[HSE06] Cs4Zn2PbSn (Pmmn): atomic volume = 45.7 Å³/atom
[r²SCAN] Y3CuP3 (P6_3/mmc): atomic volume = 20.4 Å³/atom
[r²SCAN] NiBe6 (R-3): atomic volume = 8.2 Å³/atom
[r2SCAN+rVV10] AgBi4Te2 (P-3m1): atomic volume = 32.7 Å³/atom
[r2SCAN+rVV10] tetraarsenic trisulfide (As4S3) (P2_1/m): atomic volume = 26.6 Å³/atom; vs measured: As4S3 (Pnma): volume = 26.08 Å³/atom (diffraction)
[r2SCANh] ScNb3O6 (P6_322): atomic volume = 11.8 Å³/atom
[rev-vdW-DF2] ScTeI (Pmmn): atomic volume = 33.2 Å³/atom
[r²SCAN] CuHg2AlS4 (I-4): atomic volume = 21.8 Å³/atom